First-principles data

- BaAgCuAs2 (space group I-4m2): r²SCAN mean atomic volume 22.0 Å3/atom
- RbK2WS4 (space group I-42m): LDA density of states within about 0.4 eV of the Fermi energy 0.501 states/eV per atom
- PbZn4Te2Se3 (space group Cm), same cell size and shape as PbCd4Te2Se3: GW (G0W0 from PBEsol) calculated band gap 1.84 eV
- Ir2AuZn3 (space group Cmmm): HSE (remark: without LO-TO splitting) top zone-centre optical mode 220 cm^-1
- Hf2ZrAgN (space group P4/mmm): r2SCAN-L mean atomic volume 17.4 Å3/atom
- MnSn (space group P6/mmm): GGA-PBEsol mean atomic volume 17.9 Å3/atom
- Hf3Zr3As3P2N (space group Cm): GGA-PBEsol isotropic aggregate V_P 5.599 km s⁻¹, v_t (polycrystal) 3.263 km s⁻¹, elastic Debye temperature θ_D 415.4 K
- rhombohedral BiAlO3 (space group R3c): r2SCAN+D3(BJ) ε(0) 51.2 [measured: static permittivity = 94.2 (rhombohedral, ceramic, 298 K)]
- V6Mo3W (space group Amm2): GGA-PBEsol mean atomic volume 13.8 Å3/atom
- CaMgVI6 (space group P312), +1% biaxial strain in the (0001) plane: r2SCAN+D3(BJ) mean atomic volume 36.3 Å3/atom
- NbNi2Al (space group P4/mmm), on the lattice of NbPd2Al: r²SCAN density of states within about 0.2 eV of the Fermi energy 0.838 states/eV per atom, mean Fermi speed 3.640 10⁵ m/s, free-carrier plasma energy averaged over all directions 5.341 eV, in-plane Drude plasma frequency 5.731 eV, ω_p ∥ c 4.461 eV, (ρλ)_avg over directions 8.272 10⁻¹⁶ Ω m²
- KLa2NbO6 (space group C2/m), under biaxial strain of +3% in the (010) plane: TASK calculated band gap 5.00 eV
- Ag2CdGeS3Se (space group Cm): GGA-PBEsol heat of formation -0.32 eV atom⁻¹
- Ba2LaVO6 (space group Fm-3m): DSH calculated smallest direct gap 3.896 eV
- Sr2IrZnC (space group P4/mmm): GGA-PBEsol density of states within about 0.2 eV of the Fermi energy 0.489 states/eV per atom, Hill shear modulus 36.66 GPa, isotropic Young's modulus in the Voigt–Reuss–Hill (VRH) scheme 93.57 GPa, elastic tensor component C11 123.4 GPa, elastic tensor component C12 10.31 GPa, elastic tensor component C13 20.33 GPa
- Ca4BiTe2Br (space group I4/mmm): GAM Hill shear modulus 17.86 GPa, isotropic Young's modulus in the Voigt–Reuss–Hill (VRH) scheme 44.12 GPa, elastic tensor component C11 63.30 GPa, elastic tensor component C12 14.43 GPa, elastic tensor component C13 14.08 GPa
- Sc7InO12 (space group Pm): r2SCAN+rVV10 heat of formation -3.53 eV atom⁻¹
- BiIn2ScTe6 (space group Cm): HSE06+D3(BJ) calculated smallest direct gap 1.031 eV
- Mg2Hg2ZnS5 (space group R3m): HSE calculated smallest direct gap 1.803 eV
- AgTlTe (space group Cmcm): rMS-RPBEl (remark: doubtful: it includes the strain energy of another functional's geometry) heat of formation -0.20 eV atom⁻¹ [measured: AgTlTe (Pnma): formation enthalpy = -62.8 kJ/mol (298 K, EMF)]
- digallium tritelluride (space group C2/m): PET-OMAD-S+D3(BJ) (machine-learned potential) highest phonon frequency at q = 0 for the cell used in the calculation 246.5 cm^-1
- BaCaZnSe3 (space group Cmcm): rev-vdW-DF2 conduction-band effective mass 0.43 m₀
- Ca4OS3 (space group Pmn21), shear strain of +1.2% between the [100] and [010] directions: HSE frequency of the lowest Γ-point optical mode (negative values denote imaginary frequencies) 48.43 cm^-1
- HfSi3CGe3 (space group Pmm2): HSE (remark: without LO-TO splitting) top zone-centre optical mode 681 cm^-1
- BaInZnGa2 (space group F222): GGA-PBEsol mean atomic volume 23.0 Å3/atom
- TiWCrC3 (space group P3m1): HSE bulk modulus 289 GPa
- Mg2HgS3 (space group Cc): PBEsol+D3 (remark: doubtful) hole effective mass (harmonic mean over directions) 0.549 m₀
- Zr3TeSe5 (space group P31m): rVV10 mean atomic volume 27.2 Å3/atom
- monoclinic copper germanium sulfide, [001] axis strained uniaxially by +1.6%: LDA calculated smallest direct gap 0.238 eV [measured: unstrained Cu2GeS3 (Cc): band gap = 1.65 eV (powder, 295 K, quantum-efficiency edge)]
- GaAl3N3P (space group Amm2), pressurized to 3 GPa: r2SCAN+D3(BJ) calculated band gap 0.00 eV
- PdAuAgSn2 (space group P3m1), on the lattice of PdAuCuSn2: r²SCAN mean nearest-neighbour distance 2.676 Å, average nearest-neighbor distance at the 11-coordinate Ag site 2.839 Å
- HgZn3Se2Te2 (space group R3m), [1-100] axis strained uniaxially by -1%: r2SCAN+D3(BJ) (remark: doubtful: the gap is so narrow that the bands may be crossed or inverted) calculated smallest direct gap 0.022 eV